* cubic GeO$_{3}$Sr (space group Pm$\bar{3}$m): revTPSS volume 11.2 Å³ per atom; vs observed: GeO3Sr (C2/c): volume 15.91 Å³/atom (293 K, diffraction)
* GdN (space group Fm-3m): r2SCAN+rVV10 computed band gap 0.00 eV; vs observed: GdN (Fm-3m): band gap 0.95 eV (film, 95 nm, optical absorption)
* B19 PtTi (space group Pmma): DFT (LDA) formation energy -0.96 eV per atom
* pyrite-type RuS$_{2}$ (space group Pa$\bar{3}$), r2SCAN-optimized structure: diffusion Monte Carlo cohesive energy 4.57 eV per atom; vs observed: cohesive energy 4.87 eV per atom (heats of formation)
* In(OH)3 (space group R-3): optB88-vdW formation energy -1.33 eV per atom; vs observed: In(OH)3 (Im-3): formation enthalpy -895 kJ/mol (298 K)
* epsilon-FeSi (space group P2$_{1}$3): r2SCAN0 (remark: in the listed cell's axes, as a mean over any domains of the calculated P2_1 structure) elastic constant C11 281 GPa, elastic constant C12 71.7 GPa, elastic constant C13 71.7 GPa, elastic constant C33 281 GPa, elastic constant C44 124 GPa, elastic constant C66 124 GPa; vs observed: C11 316.7 GPa (single crystal, 300 K), C12 112.9 GPa (single crystal, 292.8 K, ultrasonic pulse-echo), C44 125.2 GPa (single crystal, 300 K)
* zinc-blende GaSb (space group F-43m): revPBE volume 30.7 Å³ per atom
* hexagonal BaMnO$_{3}$ (space group P6$_{3}$mc): DFT (LDA) formation energy -2.61 eV per atom